## SrCo2Re2O7 [R32]
PBE+U results
highest spin moment of any atom: 2.490 μB

## NaCr2O4 [Imma]
MS2 results
remark: not the ground state
highest spin moment of any atom: 2.374 μB

## MnCoAs [P4/nmm], +2% (001) biaxial strain
AM05 results
highest spin moment of any atom: 3.069 μB

## CaFeOS [Cmc21], at 4 GPa
PBE0 results
highest spin moment of any atom: 3.397 μB

## LiRh3Fe2O8 [R3m]
PBE+U results
highest spin moment of any atom: 4.230 μB

## KFeZrF7 [Cmcm]
r2SCAN results
highest spin moment of any atom: 3.730 μB

## Pb2TiTaO6 [P4/mmm], uniaxially strained by -0.8% along [110]
PBE results
remark: doubtful
highest spin moment of any atom: 0.352 μB

## Co4V2O9 [P-3c1]
PBE+U results
highest spin moment of any atom: 2.670 μB

## Sr3Mn2O5F2 [I4/mmm]
PBE+U results
highest spin moment of any atom: 3.680 μB

## EuNi2Ga3 [Cmcm]
PBE+U results
highest spin moment of any atom: 6.730 μB

## CaEuAl8 [Cmmm]
AM05 results
highest spin moment of any atom: 6.686 μB

## La3FeSnO8 [Cmcm]
r2SCAN results
highest spin moment of any atom: 3.970 μB

## LiGdSe2 [R-3m]
PW91 results
highest spin moment of any atom: 6.921 μB

## Pb2TiRuO6 [I4/m]
HSE06 results
highest spin moment of any atom: 1.171 μB

## CrMnFe2O6 [P21/m]
PBE+U results
highest spin moment of any atom: 4.250 μB

## yavapaiite-type BaMoP2O8, +1.6% (001) biaxial strain, out-of-plane dimension fixed
PBE results
remark: doubtful: differences from other cells or methods may come from unequal k-meshes, smearings or other settings
highest spin moment of any atom: 1.570 μB
measured: BaMoP2O8 (C2/m): ordered moment 1.42 μB (for Mo, with a calculated covalent form factor, at 1.5 K, by neutron diffraction, on a powder)

## AuCrS2 [R3m]
revPBE results
highest spin moment of any atom: 2.708 μB

## rutile manganese(II) fluoride
revPBE results
highest spin moment of any atom: 4.440 μB
measured: ordered moment 5 μB (rutile, for Mn)

## NiZnGe2O6 [C2/c]
PBE+U results
highest spin moment of any atom: 1.800 μB

## NaMnO2 [P-1], -3% biaxial strain in the (001) plane
PBEsol results
highest spin moment of any atom: 3.424 μB
E(ε) − E(0): 16.25 meV per atom
average in-plane stress (tensile positive): -8.118 GPa
measured: unstrained NaMnO2 (P-1): ordered moment 2.92 μB (for Mn, neutron powder diffraction)

## VTeSe, sheet
PBE results
highest spin moment of any atom: 1.286 μB

## NiSnNb2O8 [C2/m], -1% (001) biaxial strain
PBE results
highest spin moment of any atom: 1.575 μB
E(ε) − E(0): 1.763 meV per atom
average in-plane stress (tensile positive): -1.748 GPa

## Ti3VO8 [Cm], +1% (001) biaxial strain
r2SCAN results
highest spin moment of any atom: 0.754 μB

## KMnSb [P4/nmm]
PBE results
highest spin moment of any atom: 4.041 μB
measured: ordered moment 4.1 μB (powder, for Mn, 11 K, neutron diffraction)

## EuPdRuAs2 [P4/nmm]
WC results
highest spin moment of any atom: 6.655 μB

## BiVS4 [P2/m], +2% biaxial strain in the (100) plane
PBE+D3(BJ) results
remark: doubtful
highest spin moment of any atom: 0.312 μB

## HgV2P4O14 [P-1], -2% biaxial strain in the (010) plane
AM05 results
highest spin moment of any atom: 1.472 μB

## Rb4CoNi3F12 [R-3m]
PBE+U results
highest spin moment of any atom: 2.780 μB

## CaLaV2O6 [P21]
r2SCAN results
highest spin moment of any atom: 1.490 μB

## KNiP3O9 [R3]
revTPSS results
highest spin moment of any atom: 1.689 μB

## Na2B2MnO6 [R-3]
r2SCAN results
highest spin moment of any atom: 2.940 μB

## CrBr3, sheet
SCAN results
highest spin moment of any atom: 2.953 μB